With DFT (LDA), we obtain for rhombohedral PbSi3C2Ge2 in R3m a cell volume per atom of 16.1 Å³ per atom.
Calculations on hexagonal MoRu in P-6m2 with DFT (r2SCAN) yield a cell volume per atom of 14.6 Å³ per atom.
Calculations on L12 NbRh3 (pressurized to 7.5 GPa) with DFT-PBEsol yield a cell volume per atom of 13.9 Å³ per atom. In experiments on NbRh3 (Pm-3m) at ambient pressure, the volume is 14.43 Å³/atom (diffraction).
With PBE+D3(BJ), we obtain for HfMoNbS6 in P3m1 a cell volume per atom of 18.7 Å³ per atom.
Calculations on monoclinic Ta3VO10 in Pm with MACE-MPA-0+D3(BJ) (machine-learned potential) yield a cell volume per atom of 12.0 Å³ per atom.
Calculations on rhombohedral YScIn2N4 in R3m with DFT-PBEsol yield a cell volume per atom of 12.6 Å³ per atom.
With PET-OMAD-S (machine-learned potential), we obtain for trigonal Ti2W2AlC3 in P3m1 a cell volume per atom of 11.7 Å³ per atom.
With PET-OMat-S (machine-learned potential), we obtain for hexagonal TaMn6Al3As3 in P-6m2 a cell volume per atom of 14.0 Å³ per atom.
Calculations on rhombohedral ordered AlP0.5As0.5 in R3m (under biaxial strain of +3% in the (0001) plane) with PET-MAD-S 1.6 (machine-learned potential) yield a cell volume per atom of 22.7 Å³ per atom.
Calculations on orthorhombic Ge3Si11 in Imm2 (pressurized to 1.5 GPa) with GFN1-xTB (tight binding) yield a cell volume per atom of 22.1 Å³ per atom.
With PBEsol+D3(BJ), we obtain for tetragonal ordered ZnSe0.8Te0.2 in I-4m2 a cell volume per atom of 22.7 Å³ per atom.
With Tersoff (force field), we obtain for orthorhombic ordered Ge0.25Si0.75 in Cmcm (+4.5% [001] uniaxial strain) a cell volume per atom of 21.1 Å³ per atom.
With PET-OMAD-S+D3(BJ) (machine-learned potential), we obtain for rhombohedral WS2 (under biaxial strain of -1.2% in the (0001) plane) a cell volume per atom of 16.2 Å³ per atom. In the lab, unstrained WS2 (R3m) shows a volume of 17.74 Å³/atom (diffraction).
With Tersoff (force field), we obtain for trigonal SiC in P3m1 (remark: doubtful: it relaxed to a cell whose proportions differ from the given one's by over 8%) a cell volume per atom of 10.8 Å³ per atom. Experimentally, SiC (R3m) has a volume of 10.33 Å³/atom (diffraction).
With DFT-PBEsol, we obtain for orthorhombic TaMo in Cmmm a cell volume per atom of 16.3 Å³ per atom.
Calculations on TaV6N7 in R-3 with DFT-PBEsol yield a cell volume per atom of 8.9 Å³ per atom.
With DFT (r2SCAN), we obtain for monoclinic HfZr2VN4 in C2/m a cell volume per atom of 11.3 Å³ per atom.
Calculations on Co2TiAl4 in Cm with DFT-PBEsol yield a cell volume per atom of 13.3 Å³ per atom.
With CHGNet 0.3.0+D3(BJ) (machine-learned potential), we obtain for defect chalcopyrite HgGa2Se4 in I-4 (-0.75% [001] uniaxial strain) a cell volume per atom of 25.4 Å³ per atom.
Calculations on rhombohedral CuAlO2 in R3m with SevenNet-0 (machine-learned potential) yield a cell volume per atom of 11.3 Å³ per atom. Experimentally, CuAlO2 (R-3m) has a volume of 10.04 Å³/atom (diffraction).
Calculations on monoclinic CdCoSeTe in Cm with DFT-PBEsol yield a cell volume per atom of 25.5 Å³ per atom.
With DFT-PBE, we obtain for monoclinic Zr2N2O in P2_1/m (under biaxial strain of +3% in the (001) plane) a cell volume per atom of 13.4 Å³ per atom.
Calculations on monoclinic PdIr3GeSi3 in Pm with DFT-PBEsol yield a cell volume per atom of 14.5 Å³ per atom.
Calculations on monoclinic In2Ag3Ge2 in C2/m with DFT-PBE yield a cell volume per atom of 20.4 Å³ per atom.